Computed values

Task: estimate the DFT (PBE) result for Zr₆FeTe₂ in P-62m (+3% biaxial strain in the (0001) plane).
Answer: volume per atom 22 Å^3/atom

Task: estimate the PET-OMAD-S (machine-learned potential) result for 2H delafossite copper indium oxide (-1% biaxial strain in the (0001) plane).
Answer: volume per atom 13 Å^3/atom
Experiment gives unstrained CuInO2 (R-3m) a volume of 13.60 Å³/atom (diffraction).

Task: estimate the DFT (PBE) result for tantalum carbide in P6₃/mmc (at 3 GPa).
Answer: volume per atom 13 Å^3/atom
As measured, TaC (Fm-3m) at ambient pressure has a volume of 11.04 Å³/atom (diffraction).

Task: estimate the PET-OMat-S+D3(BJ) (machine-learned potential) result for InGaSe2 in P-6m2.
Answer: volume per atom 27 Å^3/atom

Task: estimate the DFT (PBEsol) result for SnSi3C4 in P-43m (+1% biaxial strain in the (111) plane).
Answer: volume per atom 12 Å^3/atom

Task: estimate the PET-OMAD-S (machine-learned potential) result for Tl₂In₂IClBr₂ in P4mm (-3.6% uniaxial strain along [110]).
Answer: volume per atom 30 Å^3/atom

Q: What does DFT (PBEsol) give for RuCo₂ in I4/mcm?
A: The volume per atom is 12 Å^3/atom.

Task: estimate the DFT (PBE) result for Cr2CN in R-3m (spins alternating (11-20) planes).
Answer: volume per atom 9 Å^3/atom

Task: estimate the r2SCAN meta-GGA result for R-phase bismuth ferrite (at 2 GPa).
Answer: volume per atom 12 Å^3/atom
Measurements on BiFeO3 (R3c) at ambient pressure find a volume of 12.46 Å³/atom (298 K, diffraction).

Q: What does DFT-LDA give for Co₂Ag₃Cu₁₁ in P3m1 (-2.4% uniaxial strain along [0001])?
A: The volume per atom is 12 Å^3/atom.

Q: What does SCAN give for BiTiO₃ in Pm-3m?
A: The volume per atom is 12 Å^3/atom.

Q: What does optB88-vdW give for ZrN in F-43m?
A: The volume per atom is 15 Å^3/atom.
Measurements on ZrN (Fm-3m) find a volume of 11.99 Å³/atom (diffraction).

Q: What does DFT (PBEsol) give for rock-salt indium nitride in Fm-3m (+0.75% uniaxial strain along [001])?
A: The volume per atom is 13 Å^3/atom.
Experimentally, unstrained InN (P63mc) has a volume of 15.39 Å³/atom (diffraction).

Q: What does CHGNet 0.3.0 (machine-learned potential) give for Mg₆CdZnSe₈ in Cmmm (-0.5% biaxial strain in the (100) plane)?
A: The volume per atom is 21 Å^3/atom.

Q: What does CHGNet 0.3.0 (machine-learned potential) give for Ba₂TiVS₆ in P-3m1 (-1.5% biaxial strain in the (11-20) plane)?
A: The volume per atom is 22 Å^3/atom.

Task: estimate the SevenNet-0 (machine-learned potential) result for GeSi₃ in Imm2 (+1% biaxial strain in the (010) plane).
Answer: volume per atom 22 Å^3/atom

Q: What does DFT (PBEsol) give for antifluorite lithium selenide?
A: The volume per atom is 18 Å^3/atom.
Measurements on Li2Se (Fm-3m) find a volume of 18.05 Å³/atom (diffraction).

Task: estimate the DFT (PBE) result for FeCuB in Fdd2.
Answer: volume per atom 10 Å^3/atom

Q: What does MACE-MPA-0 (machine-learned potential) give for ZrNiSi₂ in Pmn2₁?
A: The volume per atom is 14 Å^3/atom.

Q: What does DFT (PBEsol) give for La₂FeAlO₆ in R-3 (+1% biaxial strain in the (0001) plane)?
A: The volume per atom is 11 Å^3/atom.

Q: What does r2SCAN meta-GGA give for NaLiO₂ in P6₃/mmc?
A: The volume per atom is 10 Å^3/atom.

Task: estimate the MACE-MPA-0 (machine-learned potential) result for CuFe2Co2Ni7 in P-4m2.
Answer: volume per atom 11 Å^3/atom

Q: What does PET-MAD-S 1.6 (machine-learned potential) give for InAlPAs in P3m1?
A: The volume per atom is 24 Å^3/atom.

Task: estimate the DFT-LDA result for thenardite (Na2SO4) in Fddd.
Answer: volume per atom 12 Å^3/atom
Experimentally, it has a volume of 12.67 Å³/atom (diffraction).